Simulation summary

With DFT (r2SCAN), we obtain for hexagonal SrZnIn (space group #194) a share of sunlight that a flat surface absorbs of 38 %, a plasmonic quality −ε1/ε2 at 250 nm of 0.54, a reflectance at 250 nm of 45 %, a transmittance of daylight through a film 10 nm thick of 44 % and a contrast of the reflectance between polarisations at 250 nm of 31 points.
Calculations on Ca4Cu3H12 (space group Im-3m) with PBEsol with the coupling to phonons yield a Sommerfeld coefficient γ of 8.60 mJ/(mol K²).
Calculations on CuCd4PS3 (space group P3m1) with hybrid DFT (HSE06) yield a formation energy of -0.5 eV per atom.
Calculations on Hf3Zr3NiTe2 (space group P-62m) with DFT-PBEsol yield a resistivity at 300 K of a square wire 8 nm wide of 17.5 μΩ cm.
Calculations on cubic BaHg (space group #221) with r²SCAN+rVV10, from the optical spectrum yield a plasma energy of the free electrons of 5.13 eV.
Calculations on rhombohedral ordered LuSe0.75S0.25 (space group #166) with linear response in r²SCAN yield an electron-phonon coupling λ of 0.64.
In the lab, SiO2 (C2/c) shows a volume of 11.39 Å³/atom (diffraction). Calculations on coesite (SiO2) (space group C2/c) with DFT (r2SCAN) yield a volume of 11 Å³ per atom.
Calculations on cubic Cd4B6O12S (space group #217) with DFT (r2SCAN) yield a volume of 11 Å³ per atom.
Calculations on orthorhombic KBaBi (space group #62) with a calculation of effective masses (r²SCAN on HSE06+D3's structure, without spin-orbit coupling) yield a hole mass in the lightest direction of 0.17 mₑ, a hole mass in the heaviest direction of 1.92 mₑ, a holes' distance to the next band at their edge of 0.29 eV, an electrons' least distance to the next band, among the states near their edge of 0.01 eV, a holes' least distance to the next band, among the states near their edge of 0.15 eV and a mean mass of the heavier carrier in r2SCAN of 0.41 mₑ.
With DFT (r2SCAN), we obtain for tetragonal CsIrPtAs2 (space group #119) a volume of 24 Å³ per atom.
Calculations on NaAuS2 (space group C2/m) with r²SCAN, of the electrons alone, at long wavelengths yield a birefringence of 1.540.
Calculations on LiCoP (space group P4/nmm) with DFT (r2SCAN) yield a formation energy of -0.7 eV per atom.
Calculations on O3-NaScO2 (space group #166) with r²SCAN+rVV10 yield a calculated band gap of 4.6 eV.
Calculations on ThCr2Si2-type BaRu2As2 with anisotropic Eliashberg theory in PBEsol yield a superconducting temperature by anisotropic Eliashberg theory of 0.0 K.
When NaInO2 (R-3m) is measured, the optical gap is 3.85 eV (from a Tauc plot, at an unstated temperature, by diffuse reflectance, on a powder). With hybrid DFT (HSE06), we obtain for rhombohedral sodium indate (space group #166) a calculated least direct gap of 3.74 eV.
With DFT (r2SCAN), we obtain for tetragonal PtGaAl (space group #129) a magnetic moment of 0.0 μB per atom.